{"compound": "CrPd5P", "space_group": "P4/mmm", "method": "DFT-r2SCAN", "length of lattice vector a [Å]": 3.896, "c-axis length [Å]": 6.862}
{"compound": "BaPd2InAl", "space_group": "Cmme", "system": "La at the Ba position (La_Ba), 1 out of 6", "method": "DFT-r2SCAN", "length of lattice vector a [Å]": 6.543, "unit-cell edge length b [Å]": 6.522, "c-axis length [Å]": 10.56, "mean dopant–neighbour distance over the 17 closest atoms [Å]": 3.472, "relative variation of the volume per atom [%]": -1.337}
{"compound": "chalcopyrite MgGeAs2", "system": "Se at the Ge position (Se_Ge), 1 out of 8", "method": "DFT-r2SCAN", "length of lattice vector a [Å]": 5.971, "c-axis length [Å]": 11.24, "mean dopant–neighbour distance over the 4 closest atoms [Å]": 2.632, "relative variation of the volume per atom [%]": 1.561}
{"compound": "CsMg2Cd2As3", "space_group": "Pmmm", "system": "Hg substituting for Cd, 1 in 8", "method": "DFT-r2SCAN", "length of lattice vector a [Å]": 4.466, "unit-cell edge length b [Å]": 4.512, "c-axis length [Å]": 10.94, "mean dopant–neighbour distance over the 4 closest atoms [Å]": 2.844, "relative variation of the volume per atom [%]": 0.166}
{"compound": "BaCu3O4", "space_group": "Cmmm", "system": "Y at the Ba position (Y_Ba), 1 out of 4", "method": "DFT-r2SCAN", "length of lattice vector a [Å]": 5.473, "unit-cell edge length b [Å]": 10.96, "c-axis length [Å]": 3.733, "mean dopant–neighbour distance over the 8 closest atoms [Å]": 2.469, "relative variation of the volume per atom [%]": -6.286}
{"compound": "8H-SiC", "system": "In at the Si position (In_Si) (site 3 of 4), x_In = 12.5%", "method": "DFT-r2SCAN", "length of lattice vector a [Å]": 3.111, "c-axis length [Å]": 20.93, "mean dopant–neighbour distance over the 4 closest atoms [Å]": 2.175, "relative variation of the volume per atom [%]": 6.096}
{"compound": "ordered Mg0.25Zn0.75Te", "space_group": "Amm2", "system": "Cd at the Zn position (Cd_Zn) (site 1 of 2), x_Cd = 8.33%", "method": "DFT-HSE06", "length of lattice vector a [Å]": 4.414, "unit-cell edge length b [Å]": 8.853, "c-axis length [Å]": 12.51, "mean dopant–neighbour distance over the 4 closest atoms [Å]": 2.816, "relative variation of the volume per atom [%]": 1.226}
{"compound": "LiNbO3-type MgTiO3", "space_group": "R3c", "system": "Te substituting for Mg, 1 in 8", "method": "DFT-r2SCAN", "length of lattice vector a [Å]": 5.144, "c-axis length [Å]": 13.74, "mean dopant–neighbour distance over the 6 closest atoms [Å]": 2.145, "relative variation of the volume per atom [%]": 3.007}
{"compound": "CoPtF6", "space_group": "R-3", "system": "Cr at the Co position (Cr_Co), 1 out of 4", "method": "DFT-r2SCAN", "length of lattice vector a [Å]": 4.978, "c-axis length [Å]": 13.69, "mean dopant–neighbour distance over the 6 closest atoms [Å]": 1.911, "relative variation of the volume per atom [%]": -0.129}
{"compound": "K2NiF4-type Ca2SiO4", "space_group": "I4/mmm", "system": "H substituting for O (next to 2 Si), 1 in 20", "method": "DFT-HSE06", "length of lattice vector a [Å]": 3.582, "c-axis length [Å]": 11.65, "mean dopant–neighbour distance over the 2 closest atoms [Å]": 1.843, "relative variation of the volume per atom [%]": 1.083}
{"compound": "Cs2AuBi", "space_group": "Cmcm", "system": "P at the Bi position (P_Bi), 1 out of 8", "method": "DFT-r2SCAN", "length of lattice vector a [Å]": 11.79, "unit-cell edge length b [Å]": 7.926, "c-axis length [Å]": 7.478, "mean dopant–neighbour distance over the 2 closest atoms [Å]": 2.373, "relative variation of the volume per atom [%]": -2.368}
{"compound": "Mn4SnSb3", "space_group": "P-6m2", "method": "DFT-PBEsol", "length of lattice vector a [Å]": 3.995, "c-axis length [Å]": 10.83}
{"compound": "Ti3PdNi2", "space_group": "P4/mmm", "method": "DFT-r2SCAN", "length of lattice vector a [Å]": 2.880, "c-axis length [Å]": 10.14, "calculated density [g cm⁻³]": 7.255, "average nearest-neighbour interatomic distance [Å]": 2.608, "minimum interatomic distance [Å]": 2.530}
{"compound": "α-Zn3BPO7", "system": "Cd at the Zn position (Cd_Zn) (site 1 of 3), 1 out of 12", "method": "DFT-HSE06", "length of lattice vector a [Å]": 9.751, "unit-cell edge length b [Å]": 12.94, "c-axis length [Å]": 4.948, "mean dopant–neighbour distance over the 5 closest atoms [Å]": 2.255, "relative variation of the volume per atom [%]": 1.222}
{"compound": "trirutile NiTa2O6", "system": "Ag at the Ta position (Ag_Ta), x_Ag = 25%", "method": "DFT-r2SCAN", "length of lattice vector a [Å]": 4.688, "c-axis length [Å]": 9.055, "mean dopant–neighbour distance over the 6 closest atoms [Å]": 2.174, "relative variation of the volume per atom [%]": -2.068}
{"compound": "SnSb2Te4", "space_group": "R-3m", "system": "Zn at the Sn position (Zn_Sn), 1 out of 4", "method": "r2SCAN+rVV10", "length of lattice vector a [Å]": 4.315, "c-axis length [Å]": 41.52, "mean dopant–neighbour distance over the 6 closest atoms [Å]": 2.939, "relative variation of the volume per atom [%]": -2.177}
{"compound": "Mg2YAg", "space_group": "Cmcm", "method": "DFT-r2SCAN", "length of lattice vector a [Å]": 4.446, "unit-cell edge length b [Å]": 10.41, "c-axis length [Å]": 8.062}
{"compound": "InAl5As6", "space_group": "C2", "system": "Mg at the In position (Mg_In), 1 out of 4", "method": "DFT-r2SCAN", "length of lattice vector a [Å]": 12.83, "unit-cell edge length b [Å]": 5.752, "c-axis length [Å]": 8.096, "mean dopant–neighbour distance over the 4 closest atoms [Å]": 2.577, "relative variation of the volume per atom [%]": -0.234}
{"compound": "Ca2AuCu", "space_group": "P4/mmm", "method": "DFT-r2SCAN", "length of lattice vector a [Å]": 5.037, "c-axis length [Å]": 3.592}
{"compound": "Na2FeSe2", "space_group": "Ibam", "system": "Al at the Fe position (Al_Fe), 1 out of 6", "method": "DFT-HSE06", "remark": "not the ground state", "length of lattice vector a [Å]": 6.725, "unit-cell edge length b [Å]": 11.85, "c-axis length [Å]": 5.983, "mean dopant–neighbour distance over the 4 closest atoms [Å]": 2.384, "relative variation of the volume per atom [%]": 2.251}
{"compound": "MoPd2", "space_group": "I4/mmm", "method": "DFT-r2SCAN", "length of lattice vector a [Å]": 2.742, "c-axis length [Å]": 11.91}
{"compound": "Y4Se3O2", "space_group": "C2/m", "system": "Te at the Se position (Te_Se) (6-fold site), 1 out of 9", "method": "DFT-r2SCAN", "length of lattice vector a [Å]": 12.79, "unit-cell edge length b [Å]": 3.882, "c-axis length [Å]": 8.721, "mean dopant–neighbour distance over the 6 closest atoms [Å]": 2.981, "relative variation of the volume per atom [%]": 1.804}
{"compound": "Bi2Ge3O9", "space_group": "P63/m", "experiment": "a = 7.006, c = 9.786 Å (diffraction)", "method": "r2SCAN+rVV10", "length of lattice vector a [Å]": 6.953, "c-axis length [Å]": 9.804}
{"compound": "4Hc-TaSe2", "space_group": "P63mc", "system": "Te substituting for Se (site 2 of 4), 1 in 24", "method": "r2SCAN+D3(BJ)", "length of lattice vector a [Å]": 3.456, "c-axis length [Å]": 25.78, "mean dopant–neighbour distance over the 3 closest atoms [Å]": 2.786, "relative variation of the volume per atom [%]": 1.018}